{"formula": "wolframite-type manganese molybdate", "sg": "P2/c, No. 13", "xc": "r2SCANh", "mean atomic volume [Å3/atom]": 11, "experiment": "MnMoO4 (C2/m): volume 14.23 Å³/atom (diffraction)"}
{"formula": "SrCaLaBiO6", "sg": "P21", "xc": "an optimally tuned hybrid (PBE-based, with a spin-orbit correction)", "calculated direct–fundamental bandgap difference (optimally tuned hybrid functional) [eV]": 0.18}
{"formula": "Na2ZnGeO4", "sg": "Pc, No. 7", "xc": "r2SCAN meta-GGA", "lattice thermal conductivity κa at 300 K from r2SCAN BTE calculations [W/(m K)]": 6.49, "b-axis lattice thermal conductivity at 300 K from the Boltzmann transport equation with r2SCAN [W/(m K)]": 5.18, "c-axis lattice thermal conductivity at 300 K from the Boltzmann transport equation with r2SCAN [W/(m K)]": 7.32, "Λ50 at 300 K (phonon BTE, r2SCAN) [nm]": 59.2, "directionally averaged lattice thermal conductivity κl at 300 K for a monoisotopic composition (Peierls–Boltzmann equation, r2SCAN) [W/(m K)]": 6.50, "4ph scattering rate Γ_4ph normalised by the total rate for heat-carrying modes at 300 K (BTE with r2SCAN force constants) [%]": 9.6}
{"formula": "NbSeSCl2", "sg": "C2/m, No. 12", "xc": "HSE06 hybrid DFT", "calculated band gap Eg [eV]": 2.0}